First-principles data

According to r2SCAN+rVV10, Cs$_2$Te$_5$ in Cmcm, orthorhombic has a cell volume per atom of 41.7 A^3/atom.

According to DFT (PBE), BNNiSr in P4/nmm, tetragonal has a net magnetic moment μ of 0.00 μB per atom.

At the DFT (PBE) level, Tm2Si2O7 in C2/m (remark: 4f levels left out) shows a calculated lowest direct bandgap of 4.83 eV.

At the r2SCAN+rVV10 level, KO$_2$Tl in R-3m, rhombohedral shows a mass per unit volume of 7.39 g/cm³, an energy relative to competing phases of -149 meV per atom and a cohesive energy of 3.49 eV atom⁻¹.

According to r2SCAN+rVV10, Cs2MnBr4 in Pnma has a cell volume per atom of 37.8 A^3/atom. As measured, it has a volume of 38.27 Å³/atom (diffraction).

At the r2SCAN meta-GGA level, Bi2ThO3F4 in P63/mmc shows a ΔE$_f$ of -2.86 eV atom⁻¹.

At the HSE06 hybrid DFT level, Na$_2$Nb$_4$O$_{11}$ in R-3c, rhombohedral shows a ΔE$_f$ of -2.65 eV atom⁻¹.

At the DFT (PBE) level, Ba3Zn2As4 in C2/m shows a net magnetic moment μ of 0.00 μB per atom.

At the DFT (PBE) level, Cs2Ga2Se5 in C2/c shows a calculated electronic band gap of 2.03 eV. Experiment gives it a band gap of 2.08 eV (monoclinic, one-dimensional chains with diselenide units, powder, UV/vis diffuse reflectance).

At the HSE06 hybrid DFT level, BH$_5$Mg in I2$_1$2$_1$2$_1$, orthorhombic shows a calculated lowest direct bandgap of 6.46 eV.

At the HSE06 hybrid DFT level, AlLiO$_8$S$_2$ in P-4, tetragonal shows a calculated electronic band gap of 7.81 eV.

At the HSE06 hybrid DFT level, Cl$_6$Sn$_2$Zn in R3, rhombohedral shows a calculated electronic band gap of 4.56 eV.